Simulation summary

CsLaNb₂O₇ in P4/mmm, no. 123 was studied in HSE06 hybrid DFT, where its theoretical least direct gap equals 3.35 eV.
KBe₂F₅ in I-42m, no. 121 was studied in HSE06 hybrid DFT, where its theoretical least direct gap equals 9.41 eV.
Within HSE06 hybrid DFT, Tl₃GaF₆ in C2/m, no. 12 is found to have a theoretical least direct gap of 4.94 eV.
BeSiF₆ in Fm-3m, no. 225 was studied in r2SCAN0, where its theoretical least direct gap equals 12.15 eV and its density equals 3.18 g/cm³.
Ba₃Cd₂O₃S₂ in R3m, no. 160 was studied in HSE06 hybrid DFT, where its theoretical least direct gap equals 3.21 eV.
Within r2SCAN+rVV10, BaTaO2(OH)3 in P1 is found to have a theoretical least direct gap of 4.56 eV.
silver copper sulfide in Cmcm, no. 63 was studied in HSE06 hybrid DFT, where its theoretical least direct gap equals 1.03 eV. In experiments on AgCuS (room-temperature orthorhombic (beta), Cmc21), the band gap is 0.9 eV (optical diffuse reflectance).
KV₃O₆ in P-1, no. 2 was studied in r2SCAN+U, where its theoretical least direct gap equals 0.53 eV.
zirconium nitride iodide in P4/nmm, no. 129 was studied in HSE06 hybrid DFT, where its theoretical least direct gap equals 2.75 eV.
Within HSE06 hybrid DFT, Ba(OH)₂·3H₂O in Pm, no. 6 is found to have a theoretical least direct gap of 6.91 eV.
Mo2Be10C7 in P-3m1 was studied in r2SCAN meta-GGA, where its theoretical least direct gap equals 0.17 eV.
Within r2SCAN+rVV10, TiCl₂F₂ in C2/m, no. 12 is found to have a theoretical least direct gap of 2.90 eV.